Computed values

compound  symmetry  case  functional  volume [Å3/atom]  measured
Cu2FeGaO4  #10  -  r2SCAN meta-GGA  11.1  -
KTi5As6  #166  -  r2SCAN meta-GGA  19.4  -
X1-holmium monosilicate  -  -  r2SCAN meta-GGA  12.3  volume 12.47 Å³/atom (diffraction)
RbRh2HgSn5  #140  -  r2SCAN meta-GGA  26.0  -
Cr3Ir2Au2  #10  -  r2SCAN meta-GGA  14.8  -
alpha-indium(I) chloride  -  -  r²SCAN+rVV10  28.0  volume 29.56 Å³/atom (diffraction)
GeAs2O5  Pbcn  -  r2SCAN meta-GGA  12.2  -
La6NpTa17O54  #2  -  r2SCAN meta-GGA  13.3  -
GaReO5  #19  -  r2SCAN meta-GGA  16.6  -
Li2MoO4 (dilithium molybdate)  #62  -  r²SCAN+U+rVV10  11.4  Li2MoO4 (R-3): volume 13.49 Å³/atom (150 K, diffraction)
Sc5Zr2WN8  C2/m  -  DFT (PBEsol)  11.0  -
BaMgSe2  #62  -  r2SCAN meta-GGA  29.9  -
Tm3Rh4Ge13  #223  -  r2SCAN meta-GGA  17.7  -
In2TiO5  Pnma  -  HSE06 hybrid DFT  11.8  -
LuPa3N4  #65  -  r2SCAN meta-GGA  14.6  -
rock-salt magnesium sulphide  -  -  r2SCAN meta-GGA  17.5  volume 17.61 Å³/atom (diffraction)
SrNi7In6  Ibam  no spin  r2SCAN meta-GGA  16.9  -
ordered Mg0.25Cd0.25Zn0.5BeTe2  #1  -  r2SCAN meta-GGA  26.7  -
Sr4CaMgAl4N8  #5  -  r2SCAN meta-GGA  14.1  -
Ir4Sb5Te3  #146  -  r2SCAN meta-GGA  22.3  -
CuAu4Sb4P8F47  #1  -  HSE06+D3  15.9  -
CoTi7N8  Fm-3m  -  r2SCAN meta-GGA  9.4  -
K3Hg6Cd2VS12  #23  -  r²SCAN+rVV10  26.3  -
La3GeSe2  #71  -  r2SCAN meta-GGA  29.5  -